crystal; space group; case; experimental value; method; remark; result
cubic TiPtCu4; F-43m; -; -; WC; -; DOS within ~0.2 eV of EF 0.413 states/eV per atom
HfZrSe2Te2; P-3m1; +1% biaxial strain in the (0001) plane, other dimensions held; -; r2SCAN+D3(BJ); -; "DOS within ~0.2 eV of EF 0.192 states/eV per atom; energy difference ΔE with respect to the unstrained lattice 2.103 meV/atom; average in-plane stress (tensile positive) 1.079 GPa"
MgRhZn; Amm2; +2% biaxial strain in the (100) plane; -; rev-vdW-DF2; -; DOS within ~0.2 eV of EF 0.261 states/eV per atom
tetragonal Ca2AuMg; P4/mmm; -; -; LDA; -; "DOS within ~0.2 eV of EF 0.772 states/eV per atom; average electron speed at the Fermi level 4.851 10⁵ m/s"
monoclinic Ca4Cu3AuGa2; Cm; -; -; BEEF-vdW; -; DOS within ~0.2 eV of EF 0.482 states/eV per atom
Mo2Si2C; P63/mmc; -; -; MN12-SX; -; DOS within ~0.2 eV of EF 0.360 states/eV per atom
cubic Ni2AuAg; Fm-3m; in the Ni2AuSn lattice; -; rSCAN; -; "DOS within ~0.2 eV of EF 1.148 states/eV per atom; average electron speed at the Fermi level 2.297 10⁵ m/s; near-EF spin polarization -72.08 %; largest local spin magnetic moment μ_spin 0.408 μB"
tetragonal Ni2Cu2Al; I4/mmm; -1% equibiaxial strain in (001); -; r²SCAN; -; "DOS within ~0.2 eV of EF 0.402 states/eV per atom; energy difference ΔE with respect to the unstrained lattice 0.683 meV/atom; average in-plane stress (tensile positive) -0.747 GPa"
hexagonal MnCoGe; P63/mmc; +0.8% biaxial strain in the (10-10) plane; MnCoGe (hexagonal Ni2In-type, P63/mmc): ordered moment 2.4 μB (for Mn, NMR); PBEsol; -; "DOS within ~0.2 eV of EF 0.773 states/eV per atom; near-EF spin polarization -7.44 %; largest local spin magnetic moment μ_spin 2.489 μB; energy difference ΔE with respect to the unstrained lattice 1.618 meV/atom; average in-plane stress (tensile positive) 2.599 GPa"
ZrAuCuAl; F-43m; -; -; PBEsol; -; "DOS within ~0.2 eV of EF 0.350 states/eV per atom; average electron speed at the Fermi level 6.426 10⁵ m/s; polycrystalline shear modulus in the Voigt-Reuss-Hill approximation 28.42 GPa; E_VRH 80.10 GPa; C11 167.0 GPa; C12 137.5 GPa"
ZnMg2; I4/mcm; -; -; PBEsol; -; DOS within ~0.2 eV of EF 0.381 states/eV per atom
tetragonal YSc2Ni3; P4/mmm; in the YSc2Pd3 lattice; -; LDA; -; DOS within ~0.2 eV of EF 0.753 states/eV per atom
cubic ordered Sn0.875Si0.125; P-43m; -; -; PBEsol; -; DOS within ~0.2 eV of EF 0.059 states/eV per atom
tetragonal Rh2Ni3; I4/mmm; -; -; r²SCAN; -; "DOS within ~0.2 eV of EF 0.953 states/eV per atom; near-EF spin polarization -57.38 %; largest local spin magnetic moment μ_spin 0.936 μB"
monoclinic SnMoSe4; Cm; -; -; HSE06; -; DOS within ~0.2 eV of EF 0.322 states/eV per atom
TaMo6; R-3m; +1% biaxial strain in the (0001) plane; -; r²SCAN; -; "DOS within ~0.2 eV of EF 0.486 states/eV per atom; energy difference ΔE with respect to the unstrained lattice 3.798 meV/atom; average in-plane stress (tensile positive) 3.849 GPa"
cubic Ba2ScRuO6; Fm-3m; -; ordered moment 2.04 μB (for Ru, 3 K, neutron powder diffraction); PBEsol; not the ground state; "DOS within ~0.2 eV of EF 0.288 states/eV per atom; near-EF spin polarization 43.07 %; largest local spin magnetic moment μ_spin 1.463 μB"
tetragonal AgNi2Ga; P4/mmm; in the PdNi2Ga lattice; -; r²SCAN; -; "DOS within ~0.2 eV of EF 0.348 states/eV per atom; average electron speed at the Fermi level 3.394 10⁵ m/s; largest local spin magnetic moment μ_spin 0.000 μB"
tetragonal BaCrNiAs2; I-4m2; biaxially strained by +3.6% in the (100) plane, cell otherwise fixed; -; LDA; -; "DOS within ~0.2 eV of EF 0.607 states/eV per atom; near-EF spin polarization 77.29 %; largest local spin magnetic moment μ_spin 2.207 μB"
YTa2Rh3; P4/mmm; -; -; HSE06; -; DOS within ~0.2 eV of EF 0.633 states/eV per atom
TaCu3Zn2; P4/mmm; -; -; r²SCAN; -; "DOS within ~0.2 eV of EF 0.384 states/eV per atom; unscreened plasma energy averaged over polarisation directions 6.590 eV; Drude plasma frequency for light polarized in the basal plane 7.337 eV; Drude plasma energy ħω_p along the c axis 4.755 eV; direction-averaged resistivity scaling figure of merit (ρ0λ) 8.997 10⁻¹⁶ Ω m²; ρλ perpendicular to the c-axis 7.167 10⁻¹⁶ Ω m²"
hexagonal CaAuSb; P6_3mc; +2.4% strain along [1-100], no Poisson relaxation; -; GAM; doubtful: this method may have relaxed the cell to another structure than the given one; "DOS within ~0.2 eV of EF 0.113 states/eV per atom; energy difference ΔE with respect to the unstrained lattice 3.925 meV/atom; axial stress under uniaxial loading (tensile positive) 2.054 GPa"
tetragonal Hf2Nb2Ga; I4/mmm; -; -; PBEsol; -; "DOS within ~0.2 eV of EF 0.892 states/eV per atom; polycrystalline shear modulus in the Voigt-Reuss-Hill approximation 53.75 GPa; E_VRH 143.1 GPa; C11 213.4 GPa; C12 111.6 GPa; C13 110.8 GPa"
hexagonal ordered W0.25Mo0.75Ru; P-6m2; -; -; vdW-DF-C09; -; DOS within ~0.2 eV of EF 0.880 states/eV per atom
L12 Ni3Sn; Pm-3m; +0.8% axial strain in the [001] direction; -; SCAN+rVV10; -; "DOS within ~0.2 eV of EF 0.654 states/eV per atom; average electron speed at the Fermi level 1.514 10⁵ m/s; energy difference ΔE with respect to the unstrained lattice 0.333 meV/atom; axial stress under uniaxial loading (tensile positive) 1.086 GPa"
ScNbSn; P4/nmm; on the lattice of ScNbGe; -; OFR2; -; DOS within ~0.2 eV of EF 0.925 states/eV per atom
In4SSe3Te2; R3m; -; -; optB86b-vdW; -; DOS within ~0.2 eV of EF 0.227 states/eV per atom
hexagonal Y2ZnC; P6_3/mmc; -; -; BEEF-vdW; -; DOS within ~0.2 eV of EF 1.075 states/eV per atom
tetragonal Hf2NbZn; P4/mmm; -; -; PBEsol; -; "DOS within ~0.2 eV of EF 1.067 states/eV per atom; average electron speed at the Fermi level 3.548 10⁵ m/s; unscreened plasma energy averaged over polarisation directions 5.246 eV; Drude plasma frequency for light polarized in the basal plane 5.761 eV; direction-averaged resistivity scaling figure of merit (ρ0λ) 8.226 10⁻¹⁶ Ω m²; ρλ perpendicular to the c-axis 6.888 10⁻¹⁶ Ω m²"
monoclinic Mo2TiS5Se; Cm; -; -; vdW-DF-cx; -; DOS within ~0.2 eV of EF 0.319 states/eV per atom
cubic Ga3Ge; Fm-3m; -; -; vdW-DF-cx; doubtful: the k-mesh, or the interpolation on it, may be too coarse; "DOS within ~0.2 eV of EF 0.342 states/eV per atom; average electron speed at the Fermi level 13.19 10⁵ m/s"
trigonal SnZr3CGe3; P3m1; -; -; PBEsol; -; DOS within ~0.2 eV of EF 0.511 states/eV per atom